Simulation summary

Crystal; Space group; System; Functional; Remark; Result; observed
tetragonal Pd4Se; P-421c, no. 114; uniaxial strain ∥ [001]: +1.5%, transverse dimensions constant; rSCAN; -; average DOS within approximately ±0.2 eV of the Fermi level 0.471 states/eV per atom; -
BaSrBi6; P4/mmm; -; PET-OMAD-S (machine-learned potential); -; V/N 32 Å3/atom; -
LaLuTa2O8; P2; -; DFT-PBE; -; "ρ 8.360 g/cm^3; mean nearest-neighbour distance 2.002 angstrom; unit-cell parameter a 5.215 angstrom; b lattice parameter 5.708 angstrom; unit-cell edge length c 5.393 angstrom; lattice parameter β (conventional cell) 95.97 degrees"; -
tetragonal CuNiSn; I4/mmm, no. 139; -; PET-OMat-S (machine-learned potential); without LO-TO splitting; highest phonon wavenumber at q = 0 (without LO–TO splitting) 226 1/cm; -
CsTlI3; Pm-3m; -; DFT (LDA); -; "ρ 5.492 g/cm^3; mean nearest-neighbour distance 3.254 angstrom; unit-cell parameter a 6.010 angstrom; mean I-site bond distance (CN = 2) 3.005 angstrom"; -
tetragonal ZrWTe8; P422, no. 89; biaxial ε_∥ = +2.4%, (001) plane; DFT-PBEsol; doubtful; average DOS within approximately ±0.2 eV of the Fermi level 0.319 states/eV per atom; -
cubic Co3Al2C; P4332, no. 212; -; DFT-PBE; -; total magnetic moment per atom 0.0 μ_B/atom; -
monoclinic MnZnS2; Cm, no. 8; -; DFT (LDA); -; computed bandgap 1.0 eV; -
tetragonal BaMoSb2; I4/mmm, no. 139; -; DFT-r2SCAN; doubtful; average DOS within approximately ±0.2 eV of the Fermi level 0.416 states/eV per atom; -
zinc-blende cuprous bromide; -; -; PET-OMAD-S (machine-learned potential); -; V/N 22 Å3/atom; volume 23.03 Å³/atom (diffraction)
orthorhombic ordered Ga0.5Al0.5P0.5Sb0.5; Pmm2, no. 25; -; MACE-MPA-0 (machine-learned potential); -; "arithmetic mean of the Voigt and Reuss shear moduli 33.34 GPa; E_Hill 85.55 GPa; Poisson's ratio ν_H in the Hill approximation 0.283; theoretical Vickers hardness (H_v, empirical model) 5.034 GPa; longitudinal wave velocity of the polycrystalline aggregate 5.139 km/s; shear sound speed (polycrystalline) 2.827 km/s"; -
monoclinic ordered Hf0.5Zr0.5F4; P2, no. 3; -; optB88-vdW; doubtful; conduction-band effective mass 4.75 m_e; -
trigonal Cu2ZnSnO4; P-3m1, no. 164; biaxial ε_∥ = -0.8%, (0001) plane; rigid-ion Morse (force field); -; "strain energy 1.214 meV per atom; average in-plane stress (σ_xx + σ_yy)/2 (tensile > 0) -1.878 GPa"; -
c-boron phosphide; -; biaxial ε_∥ = +2.4%, (001) plane; GW (G0W0 from PBE); -; computed bandgap 1.5 eV; unstrained BP (zinc blende, F-43m): band gap 2.0 eV
rhombohedral ordered Ge0.5Si1.5C3; R3m, no. 160; at 1.5 GPa; DFT-r2SCAN; doubtful; average DOS within approximately ±0.2 eV of the Fermi level 0.161 states/eV per atom; -
monoclinic BaSrIn2O5; Cc, no. 9; +0.5% axial strain in the [100] direction; DFT-PBE; -; "strain energy 0.112 meV per atom; uniaxial stress (+ tensile, − compressive) 0.418 GPa"; -